Cu4 Hf1 Te4 (P-43m) by r2SCAN -> mean atomic volume 25 Å3/atom
1T-hafnium disulfide by HSE06+D3 -> mean atomic volume 21 Å3/atom
Mg2Sn2As3P (C2) by r2SCAN -> mean atomic volume 27 Å3/atom
Mg1 Pd1 (P4/mmm) by revTPSS -> mean atomic volume 16 Å3/atom; vs experiment: Mg1 Pd1 (Pm-3m): volume = 15.78 Å³/atom (diffraction)
Au1 Ba1 Li2 (R3m) by r2SCAN+rVV10 -> mean atomic volume 27 Å3/atom
Pt5 Si3 Y1 (Cmcm) by r2SCAN -> mean atomic volume 17 Å3/atom
Co1 Si4 (I4/mmm) by r2SCAN -> mean atomic volume 14 Å3/atom
Ge1 Rb1 Se4 Sm1 (P212121) by r2SCAN+rVV10 -> mean atomic volume 30 Å3/atom; vs experiment: volume = 29.92 Å³/atom (298 K, diffraction)